Simulation summary

Sn3GeO8 in Pmmm
functional: PBEsol
calculated widest gap near the Fermi level: 0.712 eV
calculated gap between filled and empty levels: 0.712 eV

trigonal MgZnO2 in #156, In at the Mg position (In(Mg)) (site 1 of 2), 1 out of 8
functional: PET-MAD-S 1.6 (machine-learned potential)
substitution energy: 3.51 eV

phenacite-type Ge3N4
functional: HSE06
calculated band gap: 3.51 eV

B20 NiSi in #198
functional: PBEsol
volume: 11.2 Å³ per atom
expt.: NiSi (Pnma): volume 12.09 Å³/atom (diffraction)

tetragonal Fe2CoNi in #123
functional: PBE
density of states within about 0.4 eV of the Fermi level: 1.098 states/eV per atom
spin polarisation near the Fermi level: -71.17 %
elastic constant C11: 184.9 GPa
elastic constant C12: 202.6 GPa
elastic constant C13: 167.7 GPa
elastic constant C33: 205.9 GPa

Al2AsBi in P3m1, neutral As interstitial, 36-atom cell, from the pure elements
functional: PBE
defect formation energy: 1.31 eV

Cd2ZnS3 in I-4m2, (100) surface, 4.1 Å film
functional: PBE
electron affinity: 3.79 eV

orthorhombic HfTi3N4 in #47, neutral N-site vacancy (V(N)) (site 2 of 3), 32-atom host supercell
functional: PBE
density of states within about 0.4 eV of the Fermi level: 0.396 states/eV per atom

trigonal Mg3S2Se in #156, P at the S position (P(S)) (site 2 of 2), 1 out of 8
functional: r2SCAN+D3(BJ)
net spin moment of the cell: 1 μB
largest spin moment on one atom: 0.319 μB

thenardite-type Ag2SO4(010) surface, thickness t = 8.5 Å
functional: PBEsol
calculated band gap: 1.27 eV
expt.: bulk Ag2SO4 (orthorhombic, Fddd): band gap 3.86 eV (powder, 300 K, UV-vis-NIR diffuse reflectance)

Ag2ReTcO8 in I-4
functional: PW91
energy of formation: -1.35 eV per atom

Tl2HF, sheet
functional: revPBE
remark: doubtful: the cell and its end members may not have kept one structure
energy of mixing from TlF and TlH as such sheets: 11.46 meV/atom